DFT results

Formula & Symmetry & Case & Theory & Result & measured \\
\hline
ZnPbO2 & P4mm & -3% uniaxial strain along [100] & LDA & hole mass (harmonic mean over directions) 0.698 m_e; energy relative to the unstrained cell 0.816 meV/atom; uniaxial stress, positive in tension -0.549 GPa & - \\
trigonal In$_{2}$GaAlN$_{4}$ & P3m1 & at p = 9 GPa & HSE06@PBE & theoretical smallest direct gap 1.784 eV & - \\
monoclinic GeHf$_{3}$O$_{8}$ & P2/m & - & PBE & energy relative to the Pmmm order -2.952 meV/atom & - \\
trigonal CoPd & P3m1 & uniaxial strain ε = +1.5% along [1$\bar{1}$00] & PBEsol & magnetic moment 1.07 μB/atom & unstrained CoPd (alloy, Fm-3m): saturation moment per atom 1.165 μB (magnetic induction) \\